First-principles data

HISS gives a 2D form of monoclinic Sn2ZrS5Se (space group Cm, no. 8) (2-layer-thick film) a computed minimum direct band gap of 2.092 eV and a hole conductivity effective mass (directional harmonic mean) of 0.315 m_0. r²SCAN gives a (100)-oriented tetragonal FeTi4 surface (space group I4/m, no. 87) (7.1 Å slab) a work function Φ of 3.52 eV. rVV10 gives a 2D form of triclinic VHgO3 (space group P-1, no. 2) (1 ML) a cleavage energy E_cl of 0.82 J m-2. PBEsol+DMFT predicts that a selenium atom occupying a sulfur lattice site in NiAs-type titanium monosulfide (dopant: Se, 12.5%) has a largest local d moment surviving at long times in the paramagnet of 0.236 Bohr magnetons and a maximum short-time (τ = 0) d-shell moment of 1.629 Bohr magnetons. LDA gives the (110) surface plane of cubic SnTe2 (tin ditelluride) (space group Pa-3, no. 205) (10.6 Å slab) an ionization energy of 4.43 eV. GGA-PBEsol gives a sodium atom occupying a hafnium lattice site (site 3 of 3) in trigonal TaHf5C4N2 (space group P-3m1, no. 164) (sublattice concentration 1/15) an average DOS within approximately ±0.4 eV of the Fermi level of 0.194 states/eV per atom. Experiment gives Sn3O4 (P21/c) a band gap of 2.46 eV (powder, nanostructure, UV-vis diffuse reflectance). r2SCAN+rVV10 gives a bromine atom occupying an oxygen lattice site (site 1 of 2) in monoclinic Sn3O4 (tritin tetroxide) (space group P2_1/c, no. 14) (sublattice concentration 1/16) a computed largest energy gap near the Fermi level of 1.343 eV and a computed energy of the lowest unoccupied state relative to the highest occupied state of 0.000 eV. GGA-PBEsol predicts that TlHfSe2Cl (space group P21/m) has a hole conductivity effective mass (directional harmonic mean) of 0.700 m_0, a G_H of 11.99 GPa, a modulus of elasticity (Hill average) of 30.72 GPa, a Poisson's ratio (Voigt–Reuss–Hill average) of 0.281 and a polycrystalline longitudinal sound velocity of 2.380 km s⁻¹. HSEsol gives the (010) surface of WTiO4 (space group P21212) (9.9 Å film) a computed minimum direct band gap of 1.337 eV. MACE-MPA-0 (machine-learned potential) predicts that a neutral arsenic-on-chlorine antisite defect in tetragonal Ca3AsClBr2 (space group P4/mmm, no. 123) (28-atom supercell, elemental reference states) has a defect formation energy of 3.87 eV. r2SCAN+D3(BJ) predicts that a neutral sulfur-on-hafnium antisite defect in trigonal NbZr2Hf2S10 (space group P-3m1, no. 164) (45-atom supercell, elemental reference states) has a defect formation energy of 7.15 eV. r²SCAN predicts that a (11-20)-oriented rhombohedral Al3Ga2P5 surface (space group R3m, no. 160) (7.7 Å slab) has an ionization energy of 5.85 eV.